Compound; Space group; System; Method; Remark; Result; experimental value
B2 RuAl; No. 221; -0.8% biaxial strain in the (110) plane; r2SCAN; -; average volume per atom 13.1 Å³/atom; unstrained RuAl (Pm-3m): volume = 13.39 Å³/atom (diffraction)
Ba2Ag2ZnO2S2; No. 139; -; HSE06; -; computed lowest direct bandgap 1.901 eV; -
Hf4Zr4Mo3WIr4; No. 215; +3% biaxial strain in the (001) plane, other dimensions held; HSE06; -; computed Eg 0.00 eV; -
Zr3Pd2Si4; No. 12; -; PET-OMat-S (machine-learned potential); -; "arithmetic mean of the Voigt and Reuss shear moduli 62.54 GPa; Young's modulus (Voigt–Reuss–Hill average) 164.7 GPa; isotropic Poisson ratio (VRH) 0.317; polycrystalline longitudinal elastic wave velocity vl 5.968 km/s; polycrystalline transverse sound velocity 3.090 km/s; Debye temperature ΘD from the average sound velocity 401.5 K"; -
NaIrS2; No. 164; -; RPA@r2SCAN; -; formation energy -0.89 eV per atom; -
Sr5Ga5Si; No. 187; -; r2SCAN; -; average volume per atom 26.6 Å³/atom; -
Cu3CS4; No. 121; -0.5% uniaxial strain along [001]; r2SCAN-L; doubtful: the average over energy may be far from the value at the Fermi level itself, and can even change the other way; average DOS within approximately ±0.2 eV of the Fermi level 0.649 states/eV per atom; -
fluorite-type BiO2; -; -; PBEsol; -; formation energy -0.99 eV per atom; -